Simulation summary

When CaO (under biaxial strain of +1.2% in the (001) plane) is calculated with GW (G0W0 from LDA), the calculated band gap is 6.10 eV. Measurements on unstrained CaO (rocksalt, Fm-3m) find a band gap of 6.9 eV.
When ScAlN2 [P4/mmm] (+3.6% axial strain in the [110] direction) is calculated with WC, the calculated band gap is 0.61 eV.
When zinc-blende CdS [F-43m] (-2.25% biaxial strain in the (111) plane) is calculated with GW (G0W0 from PBE), the calculated band gap is 1.90 eV. Experimentally, unstrained CdS (zincblende, F-43m) has a band gap of 2.53 eV.
We ran mBJ on BN [F-43m] (+1% biaxial strain in (001), no Poisson relaxation) and found that its calculated band gap is 5.61 eV. When unstrained BN (cubic, F-43m) is measured, the band gap is 6.17 eV (single crystal, indirect, estimated from luminescence, cathodoluminescence).
We ran HSE06@PBE on InAlN2 [P3m1] and found that its calculated band gap is 2.04 eV. Experimentally, Al0.5In0.5N (alloy, wurtzite, P63mc) has an optical gap of 2.56 eV (film, sputtered on sapphire, degenerate n-type 10^20-10^21 cm-3, Burstein-Moss shifted).
When InAlPAs [P3m1] (under biaxial strain of +1.2% in the (0001) plane) is calculated with HSE06@PBE, the calculated band gap is 1.87 eV.
When rock-salt SrS [Fm-3m] (+1.2% biaxial strain in the (001) plane) is calculated with GW (G0W0 from LDA), the calculated band gap is 4.06 eV. Experiment gives unstrained SrS (Fm-3m) a band gap of 4.1 eV.
When alpha-MgH2 [P42/mnm] is calculated with DFT (PBEsol), the calculated band gap is 3.47 eV.
When B2 CuZn (under biaxial strain of +1% in the (111) plane) is calculated with DFT-LDA, the calculated band gap is 0.00 eV. Experimentally, unstrained CuZn (Pm-3m) has a band gap of 0 eV (metallic, no gap).
We ran r2SCAN meta-GGA on MgZnO2 [P3m1] (+4.5% axial strain along [0001] at fixed cross-section) and found that its calculated band gap is 2.15 eV. In the lab, Mg0.5Zn0.5O (alloy) shows a band gap of 4.5 eV (film).
We ran DFT (PBEsol) on SiSn [Imm2] and found that its calculated band gap is 0.00 eV.
We ran PBE0 on ScN [P63mc] (lattice parameters set to GaN values) and found that its calculated band gap is 4.85 eV. Experiment gives unstrained ScN (Fm-3m) a band gap of 0.9 eV.
We ran PW91 on zinc-blende GaAs [F-43m] (+1.5% biaxial strain in the (111) plane) (remark: doubtful: the gap is so narrow that the bands may be crossed or inverted) and found that its calculated band gap is 0.09 eV. In the lab, unstrained GaAs (sphalerite, F-43m) shows a band gap of 1.43 eV (at Γ).
When gamma TiAl (+3% biaxial strain in (001), no Poisson relaxation) is calculated with optB88-vdW, the calculated band gap is 0.00 eV. Experimentally, unstrained TiAl (phase not stated) has a band gap of 0 eV (metallic, no gap).
We ran HSE06@PBE on cubic BAs and found that its calculated band gap is 1.83 eV. Experimentally, it has a band gap of 1.82 eV (zincblende).
We ran HSE06 hybrid DFT on B3N2As [I-4m2] and found that its calculated band gap is 1.58 eV.
When NaCl (+1.6% axial strain along [110] at fixed cross-section) is calculated with PBE+D3(BJ), the calculated band gap is 5.00 eV. When unstrained NaCl (Fm-3m) is measured, the band gap is 8.6 eV (298 K).
We ran WC on AlB2-type ZrB2 (under an applied pressure of 10 GPa) and found that its calculated band gap is 0.00 eV.
We ran LDA (VWN) on hcp Cd [P63/mmc] and found that its calculated band gap is 0.00 eV. In experiments on Cd (P63/mmc), the band gap is 0 eV (a metal, no gap).
When BaMg2Sb2 [P-3m1] (lattice parameters set to BaMg2Bi2 values) is calculated with HSE06@PBE, the calculated band gap is 1.40 eV.
When cubic Li3Bi is calculated with DFT (PBEsol), the calculated band gap is 0.41 eV. In experiments on Li3Bi (Fm-3m), the band gap is 0.7 eV (thermal gap).
When MgCdSe2 [P3m1] (lattice parameters set to MgZnSe2 values) is calculated with DFT (PBEsol), the calculated band gap is 1.57 eV.
When CsCl-type RuAl (under biaxial strain of -1% in the (001) plane) is calculated with r2SCAN meta-GGA, the calculated band gap is 0.00 eV. In experiments on unstrained RuAl (Pm-3m), the band gap is 0 eV (metallic, no gap).
We ran DFT-LDA on cubic K3Bi (under an applied pressure of 1 GPa) and found that its calculated band gap is 0.63 eV.